Calculated properties

Task: estimate the r2SCAN+rVV10 result for tetragonal NaSr2Mg2O2F5 (I4/mmm).
Answer: E_form -3.48 eV per atom

Q: What does r2SCAN+rVV10 give for BeGaAsTe (R3m)?
A: The mass density is 5.19 g/cm³, the decomposition energy (negative if stable) is 14 meV per atom and the E_coh is 3.56 eV per atom.

Q: What does HSE06 give for hexagonal beryllium selenide BeSe (P63mc)?
A: The theoretical smallest valence-to-conduction band separation at the same k-point is 5.10 eV.
As measured, BeSe (zincblende, F-43m) has a smallest direct gap of 5.5 eV (direct gap at zone centre).

Task: estimate the the study of adsorption in HSE06+D4 (starting from r2SCAN's structures) result for the (001) facet of monoclinic AuHf30SbC15TeBr28 (Cm).
Answer: E_ads(H) from HSE06+D4 -0.58 eV

Task: estimate the r2SCAN+U result for wolframite NiWO4.
Answer: mass density 7.91 g/cm³ and decomposition energy (negative if stable) -62 meV per atom

Q: What does r2SCAN give for La2Th2UO10 (R-3m)?
A: The shear modulus μ is 76 GPa and the E-modulus is 199 GPa.

Q: What does HSE06 give for monoclinic gadolinium protactinium zirconium oxide GdPaZr4O12 (C2/m)?
A: The theoretical E_g is 4.65 eV.

Task: estimate the DD-r2SCANH with spin-orbit coupling result for tetragonal cadmium zinc oxide CdZn3O4 (I-42m).
Answer: theoretical E_g 2.33 eV
When CdZn3O4 (alloy, P63mc) is measured, the band gap is 2.46 eV (film, near-band-edge luminescence).

Task: estimate the r2SCAN result for α-B6O.
Answer: mass density 2.62 g/cm³, decomposition energy (negative if stable) -41 meV per atom and E_coh 6.47 eV per atom
As measured, it has a density of 2.601 g/cm³.

Q: What does BEEF-vdW give for cubic tantalum oxide TaO (Pm-3m) (compare: mixture)?
A: The BEEF-vdW formation energy is -1.911 eV per atom, the BEEF-vdW ensemble standard deviation of the formation energy is 0.235 eV per atom, the ensemble uncertainty of the reaction energy for formation from the competing phases is 38 meV per atom and the proportion of ensemble members predicting it to be more stable than the competing-phase mixture is 24 %.

Task: estimate the r2SCAN+U result for spinel ZnFe2O4 (Fd-3m).
Answer: E_form -1.71 eV per atom
In experiments on it, the formation enthalpy is -1.745 eV/atom (298 K).

Q: What does r2SCAN+rVV10 give for BiSe2 (C2/m)?
A: The mean atomic volume is 27.9 A^3/atom.

Q: What does r2SCAN give for tetragonal zirconium arsenide ZrAs2 (P4/nmm)?
A: The magnetization M is 0.00 μB per atom.

Q: What does r2SCAN+D4 give for AcC9 (P-3m1)?
A: The E_form is -0.07 eV per atom.

Task: estimate the HSE06 result for rhombohedral cadmium tin oxide CdSnO3 (R3c).
Answer: theoretical E_g 2.50 eV
In the lab, CdSnO3 (Pnma) shows an optical gap of 3.0 eV (at an unstated temperature).

Q: What does HSE06, as a correction to r2SCAN+rVV10 give for the (0001) facet of hexagonal Cs7AsTe2 (P63/mmc)?
A: The ionization energy of the lowest-energy surface (HSE06) is 1.69 eV and the HSE06 electron affinity is 0.94 eV.

Task: estimate the HSE06 result for orthorhombic SbAs3S4F6 (Pbcm).
Answer: theoretical E_g 3.18 eV

Q: What does r2SCAN give for the (010) facet of monoclinic Na5SbO5 (C2/c)?
A: The surface energy σ is 0.43 J/m^2.

Task: estimate the LDA result for orthorhombic Ga3Sn4Sb3O20 (Cmm2).
Answer: mean atomic volume 11.1 A^3/atom

Q: What does r2SCAN+U give for orthorhombic manganese titanium oxide MnTi2O6 (Pbcn) (remark: the magnetic order is undecided)?
A: The magnetization M is 0.33 μB per atom.

Task: estimate the r2SCAN+D4 result for the (201) surface of CuScI4 (C2/m).
Answer: surface energy σ 0.14 J/m^2

Task: estimate the r2SCAN+rVV10 result for monoclinic cesium scandium telluride CsScTe4 (C2/m).
Answer: mean atomic volume 36.7 A^3/atom

Q: What does r2SCAN give for rhombohedral potassium copper arsenide KCu4As2 (R-3m)?
A: The shear modulus μ is 22 GPa and the E-modulus is 59 GPa.

Q: What does r2SCAN give for Ca3TeO6 (P21/c)?
A: The magnetization M is 0.00 μB per atom.

Task: estimate the r2SCAN result for CoPdPt2 (P4/mmm).
Answer: mean atomic volume 14.2 A^3/atom

Q: What does r2SCAN give for monoclinic Pt4AlGe2Si (P21)?
A: The mean atomic volume is 15.8 A^3/atom.

Task: estimate the r2SCAN result for tetragonal KU2S2F4 (I4/mmm).
Answer: compression modulus 78 GPa

Task: estimate the DD-r2SCANH result for CsNdSe2 (R-3m) (remark: 4f levels left out).
Answer: theoretical E_g 3.17 eV

Q: What does the study of a defect (r2SCAN+rVV10, along one configuration coordinate) give for a Sb_{Te} center in tetragonal Mg2TeSe (I-42d)?
A: The width of the acceptor-related luminescence band at room temperature is 0.38 eV and the total Huang-Rhys (HR) factor of the defect centre is 17.2.

Q: What does r2SCAN give for rhombohedral yttrium bismuth iridium oxide Y3Bi12IrO24 (R-3)?
A: The magnetization M is 0.00 μB per atom.

Task: estimate the r2SCAN result for K2Al2Sb2O9 (P-3c1).
Answer: mean atomic volume 13.2 A^3/atom

Task: estimate the HSE06+D3 result for monoclinic Ge4Se7F2 (C2).
Answer: mean atomic volume 24.6 A^3/atom